Compound  Space group  Method  Remark  Result  measured
Al2O3  P4/m  r²SCAN, harmonic  -  r2SCAN-calculated lowest optical vibrational frequency at Γ (minus sign for imaginary modes) 80 cm⁻¹; highest q = 0 phonon frequency from the analytic part of the r2SCAN dynamical matrix 894 cm⁻¹; lowest r2SCAN phonon frequency at zone-boundary points q = G/2 (negative if imaginary) 59 cm⁻¹; most negative vibrational frequency with the r2SCAN meta-GGA (0 if all frequencies are real) 0 cm⁻¹; phonon cutoff frequency from r2SCAN 969 cm⁻¹; phonon DOS centroid (r2SCAN) 489 cm⁻¹  Al2O3 (corundum, R-3c): highest zone-centre phonon = 751 cm⁻¹ (ceramic, Raman backscattering)
Ba3Li16Te11  R-3m  r²SCAN+rVV10, harmonic  -  r2SCAN-calculated lowest optical vibrational frequency at Γ (minus sign for imaginary modes) 16 cm⁻¹; highest q = 0 phonon frequency from the analytic part of the r2SCAN dynamical matrix 351 cm⁻¹; lowest r2SCAN phonon frequency at zone-boundary points q = G/2 (negative if imaginary) 8 cm⁻¹; most negative vibrational frequency with the r2SCAN meta-GGA (0 if all frequencies are real) 0 cm⁻¹; phonon cutoff frequency from r2SCAN 382 cm⁻¹; phonon DOS centroid (r2SCAN) 186 cm⁻¹  -
C21N  P-1  r²SCAN+rVV10, harmonic  -  r2SCAN-calculated lowest optical vibrational frequency at Γ (minus sign for imaginary modes) 104 cm⁻¹; highest q = 0 phonon frequency from the analytic part of the r2SCAN dynamical matrix 1647 cm⁻¹; lowest r2SCAN phonon frequency at zone-boundary points q = G/2 (negative if imaginary) 32 cm⁻¹; most negative vibrational frequency with the r2SCAN meta-GGA (0 if all frequencies are real) 0 cm⁻¹; phonon cutoff frequency from r2SCAN 1652 cm⁻¹; phonon DOS centroid (r2SCAN) 929 cm⁻¹  -
RaNaP  P63/mmc  r²SCAN, harmonic  -  r2SCAN-calculated lowest optical vibrational frequency at Γ (minus sign for imaginary modes) 34 cm⁻¹; highest q = 0 phonon frequency from the analytic part of the r2SCAN dynamical matrix 241 cm⁻¹; lowest r2SCAN phonon frequency at zone-boundary points q = G/2 (negative if imaginary) -24 cm⁻¹; most negative vibrational frequency with the r2SCAN meta-GGA (0 if all frequencies are real) -24 cm⁻¹; phonon cutoff frequency from r2SCAN 286 cm⁻¹  -
Ni2B  I4/mcm  r²SCAN, harmonic  -  r2SCAN-calculated lowest optical vibrational frequency at Γ (minus sign for imaginary modes) 159 cm⁻¹; highest q = 0 phonon frequency from the analytic part of the r2SCAN dynamical matrix 498 cm⁻¹; lowest r2SCAN phonon frequency at zone-boundary points q = G/2 (negative if imaginary) 123 cm⁻¹; most negative vibrational frequency with the r2SCAN meta-GGA (0 if all frequencies are real) 0 cm⁻¹; phonon cutoff frequency from r2SCAN 568 cm⁻¹; phonon DOS centroid (r2SCAN) 306 cm⁻¹  -
ReMgN3  Cmme  r²SCAN, harmonic  -  r2SCAN-calculated lowest optical vibrational frequency at Γ (minus sign for imaginary modes) -42 cm⁻¹; highest q = 0 phonon frequency from the analytic part of the r2SCAN dynamical matrix 1206 cm⁻¹; lowest r2SCAN phonon frequency at zone-boundary points q = G/2 (negative if imaginary) -32 cm⁻¹; most negative vibrational frequency with the r2SCAN meta-GGA (0 if all frequencies are real) -42 cm⁻¹; phonon cutoff frequency from r2SCAN 1219 cm⁻¹  -
V9Co3Ni4B18N18Cl32  P3m1  r²SCAN+rVV10, harmonic  -  r2SCAN-calculated lowest optical vibrational frequency at Γ (minus sign for imaginary modes) 1 cm⁻¹; highest q = 0 phonon frequency from the analytic part of the r2SCAN dynamical matrix 1514 cm⁻¹; lowest r2SCAN phonon frequency at zone-boundary points q = G/2 (negative if imaginary) -2 cm⁻¹; phonon cutoff frequency from r2SCAN 1602 cm⁻¹  -
Ra4RbB3N6  Im-3m  r²SCAN, harmonic  -  r2SCAN-calculated lowest optical vibrational frequency at Γ (minus sign for imaginary modes) 19 cm⁻¹; highest q = 0 phonon frequency from the analytic part of the r2SCAN dynamical matrix 1654 cm⁻¹; lowest r2SCAN phonon frequency at zone-boundary points q = G/2 (negative if imaginary) -21 cm⁻¹; most negative vibrational frequency with the r2SCAN meta-GGA (0 if all frequencies are real) -21 cm⁻¹; phonon cutoff frequency from r2SCAN 1703 cm⁻¹  -
MgSiO3  C2/m  r²SCAN, harmonic  -  r2SCAN-calculated lowest optical vibrational frequency at Γ (minus sign for imaginary modes) 175 cm⁻¹; highest q = 0 phonon frequency from the analytic part of the r2SCAN dynamical matrix 1011 cm⁻¹; lowest r2SCAN phonon frequency at zone-boundary points q = G/2 (negative if imaginary) 72 cm⁻¹; most negative vibrational frequency with the r2SCAN meta-GGA (0 if all frequencies are real) 0 cm⁻¹; phonon cutoff frequency from r2SCAN 1129 cm⁻¹; phonon DOS centroid (r2SCAN) 488 cm⁻¹  MgSiO3 (R-3): highest zone-centre phonon = 802 cm⁻¹ (powder, 293 K, Raman spectroscopy)
VInO4  I41/a  r²SCAN, harmonic  -  r2SCAN-calculated lowest optical vibrational frequency at Γ (minus sign for imaginary modes) 131 cm⁻¹; highest q = 0 phonon frequency from the analytic part of the r2SCAN dynamical matrix 833 cm⁻¹; lowest r2SCAN phonon frequency at zone-boundary points q = G/2 (negative if imaginary) 58 cm⁻¹; most negative vibrational frequency with the r2SCAN meta-GGA (0 if all frequencies are real) 0 cm⁻¹; phonon cutoff frequency from r2SCAN 902 cm⁻¹; phonon DOS centroid (r2SCAN) 380 cm⁻¹  VInO4 (Cmcm): highest zone-centre phonon = 918 cm⁻¹ (Raman)
TiFe2K2O6  C2221  harmonic phonons (r²SCAN, with PBEsol+U's Born charges)  -  r2SCAN-calculated lowest optical vibrational frequency at Γ (minus sign for imaginary modes) -52 cm⁻¹; highest q = 0 phonon frequency from the analytic part of the r2SCAN dynamical matrix 897 cm⁻¹; lowest r2SCAN phonon frequency at zone-boundary points q = G/2 (negative if imaginary) -57 cm⁻¹; most negative vibrational frequency with the r2SCAN meta-GGA (0 if all frequencies are real) -57 cm⁻¹; phonon cutoff frequency from r2SCAN 900 cm⁻¹  -
AlYB2O6  C2/c  r²SCAN, harmonic  -  r2SCAN-calculated lowest optical vibrational frequency at Γ (minus sign for imaginary modes) 106 cm⁻¹; highest q = 0 phonon frequency from the analytic part of the r2SCAN dynamical matrix 1090 cm⁻¹; lowest r2SCAN phonon frequency at zone-boundary points q = G/2 (negative if imaginary) 100 cm⁻¹; most negative vibrational frequency with the r2SCAN meta-GGA (0 if all frequencies are real) 0 cm⁻¹; phonon cutoff frequency from r2SCAN 1230 cm⁻¹; phonon DOS centroid (r2SCAN) 552 cm⁻¹  -
V2P  Pnnm  r²SCAN, harmonic  -  r2SCAN-calculated lowest optical vibrational frequency at Γ (minus sign for imaginary modes) 94 cm⁻¹; highest q = 0 phonon frequency from the analytic part of the r2SCAN dynamical matrix 466 cm⁻¹; lowest r2SCAN phonon frequency at zone-boundary points q = G/2 (negative if imaginary) 54 cm⁻¹; most negative vibrational frequency with the r2SCAN meta-GGA (0 if all frequencies are real) 0 cm⁻¹; phonon cutoff frequency from r2SCAN 475 cm⁻¹; phonon DOS centroid (r2SCAN) 286 cm⁻¹  -
Ra4CsB3N6  Im-3m  r²SCAN, harmonic  -  r2SCAN-calculated lowest optical vibrational frequency at Γ (minus sign for imaginary modes) -9 cm⁻¹; highest q = 0 phonon frequency from the analytic part of the r2SCAN dynamical matrix 1661 cm⁻¹; lowest r2SCAN phonon frequency at zone-boundary points q = G/2 (negative if imaginary) -67 cm⁻¹; most negative vibrational frequency with the r2SCAN meta-GGA (0 if all frequencies are real) -67 cm⁻¹; phonon cutoff frequency from r2SCAN 1710 cm⁻¹  -
GeO2  C2/m  r²SCAN, harmonic  -  r2SCAN-calculated lowest optical vibrational frequency at Γ (minus sign for imaginary modes) 105 cm⁻¹; highest q = 0 phonon frequency from the analytic part of the r2SCAN dynamical matrix 833 cm⁻¹; lowest r2SCAN phonon frequency at zone-boundary points q = G/2 (negative if imaginary) 31 cm⁻¹; most negative vibrational frequency with the r2SCAN meta-GGA (0 if all frequencies are real) 0 cm⁻¹; phonon cutoff frequency from r2SCAN 834 cm⁻¹; phonon DOS centroid (r2SCAN) 448 cm⁻¹  GeO2 (rutile, P42/mnm): highest zone-centre phonon = 870 cm⁻¹ (single crystal, nonpolarized backscattering Raman)
Sc8Ti10N21  Cm  r²SCAN, harmonic  -  r2SCAN-calculated lowest optical vibrational frequency at Γ (minus sign for imaginary modes) 44 cm⁻¹; highest q = 0 phonon frequency from the analytic part of the r2SCAN dynamical matrix 710 cm⁻¹; lowest r2SCAN phonon frequency at zone-boundary points q = G/2 (negative if imaginary) -59 cm⁻¹; most negative vibrational frequency with the r2SCAN meta-GGA (0 if all frequencies are real) -59 cm⁻¹; phonon cutoff frequency from r2SCAN 715 cm⁻¹  -
HgAs2S4  C2  r²SCAN+rVV10, harmonic  relaxed again to a volume 9% smaller than its try's  r2SCAN-calculated lowest optical vibrational frequency at Γ (minus sign for imaginary modes) 55 cm⁻¹; highest q = 0 phonon frequency from the analytic part of the r2SCAN dynamical matrix 380 cm⁻¹; lowest r2SCAN phonon frequency at zone-boundary points q = G/2 (negative if imaginary) 11 cm⁻¹; most negative vibrational frequency with the r2SCAN meta-GGA (0 if all frequencies are real) 0 cm⁻¹; phonon cutoff frequency from r2SCAN 398 cm⁻¹; phonon DOS centroid (r2SCAN) 190 cm⁻¹  -
ScY3P4  R-3m  r²SCAN, harmonic  -  r2SCAN-calculated lowest optical vibrational frequency at Γ (minus sign for imaginary modes) 94 cm⁻¹; highest q = 0 phonon frequency from the analytic part of the r2SCAN dynamical matrix 340 cm⁻¹; lowest r2SCAN phonon frequency at zone-boundary points q = G/2 (negative if imaginary) 50 cm⁻¹; most negative vibrational frequency with the r2SCAN meta-GGA (0 if all frequencies are real) 0 cm⁻¹; phonon cutoff frequency from r2SCAN 340 cm⁻¹; phonon DOS centroid (r2SCAN) 213 cm⁻¹  -
rock-salt ZnO  -  r²SCAN, harmonic  -  r2SCAN-calculated lowest optical vibrational frequency at Γ (minus sign for imaginary modes) 240 cm⁻¹; highest q = 0 phonon frequency from the analytic part of the r2SCAN dynamical matrix 240 cm⁻¹; lowest r2SCAN phonon frequency at zone-boundary points q = G/2 (negative if imaginary) 134 cm⁻¹; most negative vibrational frequency with the r2SCAN meta-GGA (0 if all frequencies are real) 0 cm⁻¹; phonon cutoff frequency from r2SCAN 544 cm⁻¹; phonon DOS centroid (r2SCAN) 269 cm⁻¹  ZnO (P63mc): highest zone-centre phonon = 552 cm⁻¹ (the silent B1 mode, at 10 K, by inelastic neutron scattering, on a single crystal)
P12O25  P21/m  r²SCAN+rVV10, harmonic  -  r2SCAN-calculated lowest optical vibrational frequency at Γ (minus sign for imaginary modes) 29 cm⁻¹; highest q = 0 phonon frequency from the analytic part of the r2SCAN dynamical matrix 1393 cm⁻¹; lowest r2SCAN phonon frequency at zone-boundary points q = G/2 (negative if imaginary) 13 cm⁻¹; most negative vibrational frequency with the r2SCAN meta-GGA (0 if all frequencies are real) 0 cm⁻¹; phonon cutoff frequency from r2SCAN 1394 cm⁻¹; phonon DOS centroid (r2SCAN) 538 cm⁻¹  -
GaCoGe2  P-3m1  r²SCAN, harmonic  -  r2SCAN-calculated lowest optical vibrational frequency at Γ (minus sign for imaginary modes) 62 cm⁻¹; highest q = 0 phonon frequency from the analytic part of the r2SCAN dynamical matrix 280 cm⁻¹; lowest r2SCAN phonon frequency at zone-boundary points q = G/2 (negative if imaginary) 38 cm⁻¹; most negative vibrational frequency with the r2SCAN meta-GGA (0 if all frequencies are real) 0 cm⁻¹; phonon cutoff frequency from r2SCAN 297 cm⁻¹; phonon DOS centroid (r2SCAN) 178 cm⁻¹  -
CdI2-type SiS2  -  r²SCAN+rVV10, harmonic  -  r2SCAN-calculated lowest optical vibrational frequency at Γ (minus sign for imaginary modes) 239 cm⁻¹; highest q = 0 phonon frequency from the analytic part of the r2SCAN dynamical matrix 576 cm⁻¹; lowest r2SCAN phonon frequency at zone-boundary points q = G/2 (negative if imaginary) 34 cm⁻¹; most negative vibrational frequency with the r2SCAN meta-GGA (0 if all frequencies are real) 0 cm⁻¹; phonon cutoff frequency from r2SCAN 593 cm⁻¹; phonon DOS centroid (r2SCAN) 304 cm⁻¹  SiS2 (bulk chain structure of edge-sharing tetrahedra, Ibam): highest zone-centre phonon = 630 cm⁻¹ (Raman)
W4BaO12  Im-3m  r²SCAN, harmonic  -  r2SCAN-calculated lowest optical vibrational frequency at Γ (minus sign for imaginary modes) 25 cm⁻¹; highest q = 0 phonon frequency from the analytic part of the r2SCAN dynamical matrix 874 cm⁻¹; lowest r2SCAN phonon frequency at zone-boundary points q = G/2 (negative if imaginary) 39 cm⁻¹; most negative vibrational frequency with the r2SCAN meta-GGA (0 if all frequencies are real) 0 cm⁻¹; phonon cutoff frequency from r2SCAN 948 cm⁻¹; phonon DOS centroid (r2SCAN) 372 cm⁻¹  -